Computed values

rhombohedral ZrNbC2 (space group R-3m, rhombohedral) by PET-OMAD-S (machine-learned potential) => enthalpy of formation -0.83 eV atom⁻¹
orthorhombic Mo3Ru5 (space group Pmm2, orthorhombic), +3% biaxial strain parallel to (001), zero out-of-plane strain by PET-OMat-S (machine-learned potential) => strain-induced change in total energy 46.82 meV per atom, average in-plane normal stress (+ tensile, − compressive) 16.19 GPa
MgGeN2 (space group P21/c), +2% biaxial strain in the (010) plane by RPBE => strain-induced change in total energy 6.286 meV per atom, average in-plane normal stress (+ tensile, − compressive) 3.947 GPa
cubic RhAl3 (space group Pm-3m, cubic) by PET-MAD-S 1.6 (machine-learned potential) => modulus of rigidity (Hill average) 64.28 GPa, Young's modulus E in the Hill approximation 166.2 GPa, C11 202.6 GPa, C12 99.28 GPa, C44 74.41 GPa, Poisson's ratio (Voigt–Reuss–Hill average) 0.293
rhombohedral LiSbTe2 (space group R-3m, rhombohedral) by PBEsol => calculated lowest direct band-gap energy E_dir 0.725 eV
Mo6MnSe8 (space group R-3) by MACE-MPA-0 (machine-learned potential) => average volume per atom 20.3 Å³ per atom
hexagonal TiMn2 (space group P63/mmc, hexagonal) by WC => electronic DOS in a window of about ±0.4 eV centered on the Fermi energy 1.327 states/eV per atom, largest local spin magnetic moment μ_spin 0.000 Bohr magnetons
alpha-Bi2SeO5, biaxially strained by -1.5% in the (100) plane by rev-vdW-DF2 => direction-averaged hole mass mh (harmonic mean) 1.561 m_0, strain-induced change in total energy 2.869 meV per atom, average in-plane normal stress (+ tensile, − compressive) -1.705 GPa
vacancy-ordered double perovskite cesium hexaiodostannate(IV), -1% strain applied along the [001] axis by PET-OMAD-S (machine-learned potential) => strain-induced change in total energy 0.152 meV per atom, σ (uniaxial, tension positive) -0.112 GPa
orthorhombic Fe2Co2PtNi7 (space group Pmm2, orthorhombic), biaxially strained by +4.5% in the (001) plane by PBE => lattice parameter along the a axis 3.731 angstrom, cell parameter along the b axis 3.789 angstrom, c 10.00 angstrom, ρ 9.810 g/cm3, avg. NN distance rNN 2.481 angstrom, shortest Co nearest-neighbour distance 2.452 angstrom
rhombohedral Cd3InAlO6 (space group R3m, rhombohedral), 10 GPa by PBE (remark: doubtful: the gap is so narrow that the bands may be crossed or inverted) => calculated band gap 0.09 eV
rhombohedral CuZnSn2O6 (space group R3, rhombohedral), 8 GPa by PBE+D3 => calculated band gap 0.00 eV
InGaAlAs3 (space group P3m1) by GFN1-xTB (tight binding) (remark: without LO-TO splitting) => top zone-centre optical mode 326 cm⁻¹
orthorhombic Nb3MoN4 (space group Pmm2, orthorhombic) by optB88-vdW => electronic DOS in a window of about ±0.2 eV centered on the Fermi energy 0.273 states/eV per atom
monoclinic Sn2Ge2SeTe3 (space group Pm, monoclinic), biaxially strained by +0.5% in the (001) plane by rev-vdW-DF2 => strain-induced change in total energy 0.290 meV per atom, average in-plane normal stress (+ tensile, − compressive) 0.345 GPa
orthorhombic BaCaHf2O6 (space group Pmm2, orthorhombic), at the lattice parameters of BaCaTi2O6 by PBE => avg. NN distance rNN 2.084 angstrom, average of the 5 shortest interatomic distances from the Hf site 1.976 angstrom
α-LiFeO2-type lithium indate, biaxially strained by +1.2% in the (100) plane by PET-OMat-S (machine-learned potential) => strain-induced change in total energy 1.284 meV per atom, average in-plane normal stress (+ tensile, − compressive) 1.453 GPa
PtTe2 (space group P-3m1) by rev-vdW-DF2 (remark: doubtful) => average Fermi velocity 5.221 10⁵ m/s
tetragonal Fe6PtPd5 (space group P4/mmm, tetragonal) by MACE-MPA-0 (machine-learned potential) => modulus of rigidity (Hill average) 75.54 GPa, Young's modulus E in the Hill approximation 197.8 GPa, C11 307.4 GPa, C12 78.33 GPa, C13 138.5 GPa, C33 232.2 GPa
Sn2Si3Ge5 (space group I-4m2) by HSE06 => calculated band gap 0.74 eV
monoclinic Sc4InAlN6 (space group C2/m, monoclinic) by PBE => shortest Sc nearest-neighbour distance 2.182 angstrom, d_max from Sc to its first coordination shell 2.323 angstrom
hexagonal cadmium(II) telluride by SevenNet-l3i5+D3(BJ) (machine-learned potential) => average volume per atom 34.8 Å³ per atom; vs observed: CdTe (F-43m): volume = 34.01 Å³/atom (diffraction)
Sn2Ge3Si3 (space group Cm), +1.6% uniaxial strain along [001] by r2SCAN => d_max from Sn to its first coordination shell 2.724 angstrom
rhombohedral Al2SeS (space group R3m, rhombohedral), at the lattice parameters of Ga2SeS by PBE+D3(BJ) => minimum optical phonon frequency ω_min at the Γ point (imaginary modes negative) 75.44 cm⁻¹
rhombohedral SnGe7Si2 (space group R3m, rhombohedral), biaxially strained by +2.25% in the (0001) plane by r2SCAN (remark: doubtful) => electronic DOS in a window of about ±0.2 eV centered on the Fermi energy 0.021 states/eV per atom
tetragonal TaCuAl2 (space group I4/mmm, tetragonal) by PBEsol (remark: without LO-TO splitting) => top zone-centre optical mode 351 cm⁻¹
trigonal Sn3SiC2 (space group P3m1, trigonal), biaxially strained by +1.2% in the (0001) plane by rVV10 => average volume per atom 20.2 Å³ per atom
ZnO (space group F-43m) by GW (G0W0@LDA) => calculated band gap 1.99 eV; vs observed: band gap = 3.27 eV (zinc blende)
MgCdZnO3 (space group P3m1), +4.5% uniaxial strain along [0001] by PBE+D3 => calculated band gap 0.43 eV
PtCu3 (space group R-3m), on the lattice of CoCu3 by PBEsol => electronic DOS in a window of about ±0.2 eV centered on the Fermi energy 0.296 states/eV per atom, average Fermi velocity 9.420 10⁵ m/s, directionally averaged bare plasma frequency 8.107 eV, ħω_p,ab 8.624 eV, ωp ∥ c 6.960 eV, bulk resistivity × MFP, directional mean 7.349 10⁻¹⁶ Ω m²
rhombohedral Fe3Co3Si2 (space group R3m, rhombohedral) by r2SCAN => largest local spin magnetic moment μ_spin 2.945 Bohr magnetons
trigonal InGaN2 (space group P3m1, trigonal) by PBE (remark: doubtful: the gap is so narrow that the bands may be crossed or inverted) => calculated band gap 0.07 eV; vs observed: In0.5Ga0.5N (alloy, wurtzite, P63mc): band gap = 1.75 eV (film, 295 K, optical absorption)